DFT results

HSE03 gives K2CuSbI6 in Fm-3m a theoretical direct band gap of 1.665 eV.

PET-OMAD-S (machine-learned potential) predicts that Cd8SSe4Te3 in P3m1 ((0001) biaxial strain, ε = +1%) has a volume per atom of 30.2 Å3/atom.

PBE+D3(BJ) gives 2H-WSe2 in P63/mmc ((0001) biaxial strain, ε = -2%) an E_strain of 12.28 meV/atom and an avg. in-plane stress (+ = tension) of -5.056 GPa.

PBE predicts that CdZn3Se4 in P3m1 has a c33 of 102.2 GPa and a c44 of 18.97 GPa.

PBEsol gives a two-dimensional crystal of WTiSe3Te (isotropic in-plane strain of +0.75%) an average DOS within approximately ±0.2 eV of the Fermi level of 0.572 states/eV per atom.

PBE gives ScGaN2 in Pmmn a D_calc of 5.542 g/cm^3, an average nearest-neighbor distance ⟨d_NN⟩ of 2.154 angstrom, a cell length a of 3.114 angstrom, a unit-cell parameter b of 4.490 angstrom, a cell length c of 6.116 angstrom and a mean bond length between the Ga site and its 6 nearest neighbours of 2.179 angstrom.

PBE predicts that LaScAl2O6 in P21/c has a reciprocal of the direction-averaged inverse hole effective mass of 2.491 mₑ, a G_Hill of 44.04 GPa and a VRH Young's modulus of 117.0 GPa.

PBEsol gives NiFe2Co in I4/mmm (remark: doubtful) an average DOS within approximately ±0.2 eV of the Fermi level of 1.077 states/eV per atom and a spin polarisation in the vicinity of the Fermi level of -34.35 %.

r2SCAN predicts that CdIn2S4 in I-4 has a volume per atom of 26.2 Å3/atom. Experiment gives CdIn2S4 (Fd-3m) a volume of 22.48 Å³/atom (diffraction).

AM05 predicts that nickeline (NiAs) in P63/mmc (remark: without LO-TO splitting) has a highest optical phonon frequency at Γ of 318 cm-1.

AM05 gives Fe2Co3Ag3 in P4mm an average DOS within approximately ±0.2 eV of the Fermi level of 0.819 states/eV per atom and a max. atomic spin moment m_s of 2.941 μB.

PET-OMat-S (machine-learned potential) gives CdZn3O4 in P-4m2 a bulk modulus B_0 of 118 GPa.